{"compound": "Cu₃Bi₃Te₅Se", "space_group": "Cm, no. 8", "method": "HSE06 hybrid DFT", "remark": "doubtful: the cells may differ in a second way, such as a distortion that only some of them made, so their differences needn't come from the stated change", "cell volume per atom [Å³/atom]": 28.6}
{"compound": "Sn₆GeSi₅", "space_group": "P3m1, no. 156", "system": "(112̄0)-plane biaxial strain: -1.5%", "method": "r2SCAN meta-GGA", "cell volume per atom [Å³/atom]": 26.8}
{"compound": "W5Se2", "space_group": "I4/mmm", "method": "GFN1-xTB (tight binding)", "remark": "doubtful: it relaxed to a cell whose proportions differ from the given one's by over 8%", "cell volume per atom [Å³/atom]": 17.9}
{"compound": "B1 terbium monotelluride", "system": "(110)-plane biaxial strain: -1%", "method": "DFT (PBEsol)", "cell volume per atom [Å³/atom]": 28.7, "experiment": "unstrained TbTe (Fm-3m): volume 28.51 Å³/atom (diffraction)"}
{"compound": "In₃As₂Sb", "space_group": "P3̄m1, no. 164", "system": "-1.2% uniaxial strain parallel to [0001]", "method": "r2SCAN meta-GGA", "cell volume per atom [Å³/atom]": 24.6}
{"compound": "BaLuP₂O₈", "space_group": "P3̄m1, no. 164", "system": "P = 4 GPa", "method": "PET-OMat-S (machine-learned potential)", "cell volume per atom [Å³/atom]": 15.2}
{"compound": "CoCu₄Al₇", "space_group": "Cmm2, no. 35", "method": "DFT (PBEsol)", "cell volume per atom [Å³/atom]": 13.8}
{"compound": "PtIrGeSi", "space_group": "Pm, no. 6", "method": "r2SCAN meta-GGA", "cell volume per atom [Å³/atom]": 15.3}
{"compound": "C₁₀H₁₀O₄Te₂", "space_group": "P1̄, no. 2", "system": "P = 0.5 GPa", "method": "MACE-MPA-0+D3(BJ) (machine-learned potential)", "cell volume per atom [Å³/atom]": 11.5}
{"compound": "SrAgSn", "space_group": "P6̄m2, no. 187", "method": "DFT (PBEsol)", "cell volume per atom [Å³/atom]": 26.6}
{"compound": "CeGa", "space_group": "Cmcm", "method": "PET-OMat-S (machine-learned potential)", "cell volume per atom [Å³/atom]": 25.6}
{"compound": "Zr₆CO₂", "space_group": "P3̄1m, no. 162", "method": "PET-MAD-S 1.6 (machine-learned potential)", "cell volume per atom [Å³/atom]": 16.2}
{"compound": "AlYZn₂", "space_group": "Fm3̄m, no. 225", "method": "r2SCAN meta-GGA", "cell volume per atom [Å³/atom]": 18.1}
{"compound": "Si2N2O", "space_group": "Cmc21", "method": "MS0", "cell volume per atom [Å³/atom]": 11.9, "experiment": "volume 11.76 Å³/atom (diffraction)"}
{"compound": "TlC4O2F2", "space_group": "P-1", "system": "+1.5% uniaxial strain along [010]", "method": "DFT (PBEsol)", "cell volume per atom [Å³/atom]": 13.8, "experiment": "unstrained TlC4O2F2 (P-1): volume 13.59 Å³/atom (293 K, diffraction)"}
{"compound": "HfNb3O8", "space_group": "R-3m", "system": "-1% biaxial strain in the (0001) plane", "method": "r2SCAN meta-GGA", "cell volume per atom [Å³/atom]": 10.3}
{"compound": "Cd₇ZnSeTe₇", "space_group": "R3m, no. 160", "method": "r2SCAN meta-GGA", "cell volume per atom [Å³/atom]": 33.6}
{"compound": "Cd₂Mn₂SeTe₃", "space_group": "P3m1, no. 156", "method": "r2SCAN meta-GGA", "cell volume per atom [Å³/atom]": 32.0}
{"compound": "In5N2Sb3", "space_group": "Imm2", "system": "-1.6% uniaxial strain along [010]", "method": "r2SCAN meta-GGA", "cell volume per atom [Å³/atom]": 23.6}
{"compound": "LaIrSiP", "space_group": "P4/nmm, no. 129", "method": "DFT (PBEsol)", "cell volume per atom [Å³/atom]": 19.4}
{"compound": "carbon dioxide (CO₂)", "space_group": "Fm3̄m, no. 225", "system": "P = 6 GPa", "method": "r2SCAN+rVV10", "cell volume per atom [Å³/atom]": 7.1, "experiment": "CO2 (Pa-3) at ambient pressure: volume 14.82 Å³/atom (150 K, diffraction)"}
{"compound": "PtPd₂Cu₉", "space_group": "I4/mmm, no. 139", "system": "I4/mmm-type order, 56% pairs of dissimilar atoms", "method": "EAM (force field)", "cell volume per atom [Å³/atom]": 12.3}
{"compound": "Hf₂IrPdSi₂", "space_group": "P2₁/m, no. 11", "method": "PET-OMat-S (machine-learned potential)", "cell volume per atom [Å³/atom]": 16.1}
{"compound": "Zr₂NbB₄", "space_group": "Immm, no. 71", "method": "DFT (PBEsol)", "cell volume per atom [Å³/atom]": 11.3}